[vdW-DF2] (110)-oriented rock-salt titanium carbide surface (Fm-3m), thickness t = 12.3 Å: computed band gap = 0.00 eV
[HSE06+D3(BJ)] α-Na2MgPb: computed band gap = 0.00 eV; vs expt.: band gap 0 eV (metallic, no gap)
[PBE] GaAl2PAs2 (P3m1): computed band gap = 1.29 eV
[HSE06@PBE] wurtzite GaN (P63mc), (10-10) surface, 5.5 Å film: computed band gap = 3.09 eV; vs expt.: bulk GaN (hexagonal, P63mc): band gap 3.5 eV (0 K)
[HSE06@PBE] (010)-oriented monoclinic sodium hydroxide surface, thickness t = 6.8 Å: computed band gap = 4.30 eV
[HSE06@PBE] wurtzite GaP (P63mc), (11-20) surface, 15.3 Å film: computed band gap = 2.08 eV; vs expt.: GaP (wurtzite, P63mc): band gap 2.13 eV (nanostructure, 4 K)
[PBE] (11-20)-oriented Mg2CdZnO4 surface (P3m1), thickness t = 4.9 Å: computed band gap = 1.87 eV
[PBE] rock-salt potassium bromide (Fm-3m): computed band gap = 4.50 eV; vs expt.: band gap 7.4 eV
[PBE] 4H-tin disulfide, sheet, 3-layer: computed band gap = 1.27 eV; vs expt.: bulk SnS2 (4-layer polytype, P63mc): band gap 2.22 eV (optical absorption)
[HSE06@PBE] CsRbCd2F6 (Fm-3m): computed band gap = 5.10 eV
[LAK] Ag4BC3 (P-6m2): computed band gap = 0.00 eV
[HSE06] WMo2S6 (Cm), sheet, 2-layer: computed band gap = 1.71 eV
[HSE06@PBE] Mg4H2O5 (P-3m1), sheet, 2 layers: computed band gap = 4.17 eV
[PBE] YIn2N3 (Immm): computed band gap = 0.29 eV
[HSE06@PBE] beta-Si3N4 (P63/m), (0001) surface, 7.3 Å film: computed band gap = 3.35 eV; vs expt.: bulk Si3N4 (amorphous): band gap 5.0 eV (approximate value)
[WC] (001)-oriented Ti2Ag surface (I4/mmm), thickness t = 6.0 Å: computed band gap = 0.00 eV
[r2SCAN+D4] In4Al3GaS4Se4 (Pm): computed band gap = 1.48 eV
[PBEsol] (11-20)-oriented 2H-copper indium oxide surface (P63/mmc), thickness t = 8.3 Å: computed band gap = 0.28 eV
[LDA] Al4SbPAs2 (Pm): computed band gap = 0.62 eV
[r²SCAN] Pt4Ag (P-1): computed band gap = 0.00 eV
[PBEsol] Ge2Bi2Se5 (Cm): computed band gap = 0.32 eV
[PBE] Ba3Cd2Sb4 (C2/m): computed band gap = 0.00 eV
[PBEsol] (100)-oriented ferroelectric orthorhombic zirconia surface, thickness t = 13.3 Å: computed band gap = 3.59 eV; vs expt.: bulk ZrO2 (phase not stated): band gap 5.8 eV (indirect)
[PBE] (010)-oriented In2AlPAs2 surface (Cm), thickness t = 6.3 Å: computed band gap = 0.63 eV